Simulation summary

silver iron oxide [Cmcm, orthorhombic], +2% uniaxial deformation along [100] by PET-OMat-S (machine-learned potential) => volume 13.0 Å³ per atom [experimental value: unstrained AgFeO2 (R-3m): volume = 12.39 Å³/atom (diffraction)]
TiSn3S6Se2 [Cm, monoclinic], -1.2% (001) biaxial strain by PET-MAD-S 1.6+D3(BJ) (machine-learned potential) => volume 22.7 Å³ per atom
In2GaSeS3 [P3m1, trigonal], +3% uniaxial deformation along [11-20] by rev-vdW-DF2 => volume 25.3 Å³ per atom
InGaSe2, sheet, +1.2% biaxial strain in its plane by PBE (remark: doubtful) => ionization energy 5.90 eV
hcp calcium metal by LDA => volume 38.5 Å³ per atom [experimental value: Ca (Fm-3m): volume = 43.93 Å³/atom (298 K, diffraction)]
Sr3LaV2O9 [P63/mmc, hexagonal] by PBE+U => magnetic moment 0.07 μB/atom
anti-Ruddlesden-Popper Sr4Sb2O by vdW-DF2 => volume 32.4 Å³ per atom
GaAlNP [R3m, rhombohedral], under 10 GPa pressure by PET-MAD-S 1.6 (machine-learned potential) => volume 14.3 Å³ per atom
LaGa2 [P6/mmm, hexagonal] by r2SCAN => volume 23.9 Å³ per atom [experimental value: volume = 23.72 Å³/atom (293 K, diffraction)]
niobium monophosphide [I41md, tetragonal] by r2SCAN => lattice parameter a 3.336 Å, c-axis lattice parameter 11.46 Å, ρ_calc 6.452 g/cm3, mean nearest-neighbor separation 2.539 Å [experimental value: a = 3.334, c = 11.378 Å (β, NbAs type), density = 6.54 g/cm³ (β, X-ray)]
WVS4, sheet by PBE+SOC => near-Fermi-level density of states (DOS, window half-width ≈ 0.2 eV) 0.505 states/eV per atom
TiSiTe2 [Pmm2, orthorhombic] by PBE => DOS at the Fermi level 0.517 states/eV per atom
CeLaRu4 [F-43m, cubic], under 4 GPa pressure by MACE-MPA-0 (machine-learned potential) => volume 18.0 Å³ per atom
B2 RuAl [Pm-3m], at 3 GPa by PET-MAD-S 1.6 (machine-learned potential) (remark: without LO-TO splitting) => highest Γ-point phonon frequency 330 cm-1
dolomite-type BaB2TiO6 [R-3, rhombohedral], +1% uniaxial deformation along [0001] by rev-vdW-DF2 => calculated band gap 2.65 eV
Ge3Si3N8 [Cc, monoclinic], +2.4% (001) biaxial strain by PBE => average electron effective mass 0.35 m_0
TbNi4C [P6/mmm, hexagonal] by PBE => formation enthalpy -0.27 eV per atom
Ge4S7Se [R3m] by B3LYP => calculated minimum direct band gap 1.284 eV
Al3GaO6 [Cm, monoclinic], -1.5% (010) biaxial strain by PBE+D3(BJ) (remark: doubtful) => hole eff. mass (directional harmonic avg.) 3.894 m_0
Pd6GeSi2 [P-62m, hexagonal], +1% (0001) biaxial strain by MACE-MPA-0 (machine-learned potential) => volume 14.8 Å³ per atom
CdZnTe2 [P-4m2, tetragonal], +2.4% (110) biaxial strain by PBEsol (remark: without LO-TO splitting) => highest Γ-point phonon frequency 168 cm-1
Pt3HgO6 [Cmmm, orthorhombic] by r2SCAN => ρ_calc 12.16 g/cm3, mean nearest-neighbor separation 2.043 Å, lattice parameter a 7.304 Å, b 10.38 Å, c-axis lattice parameter 3.174 Å, avg. NN distance at the Hg site (8 neighbors) 2.465 Å [experimental value: Pt3HgO6 (phase not stated): density = 12.33 g/cm³ (pycnometry)]
HfTi2NbN4 [P4mm], +1.5% biaxial strain in the (100) plane by PBEsol => c-axis lattice parameter 8.797 Å, ρ_calc 8.442 g/cm3, mean nearest-neighbor separation 2.124 Å, shortest center-to-vertex distance in the Ti coordination polyhedron 2.046 Å, longest Ti bond length in the first coordination shell 2.258 Å, strain perpendicular to the (100) plane -0.960 %
diiron trisulfide [R-3c, rhombohedral], +1.5% uniaxial deformation along [0001] by PBEsol => calculated band gap 0.00 eV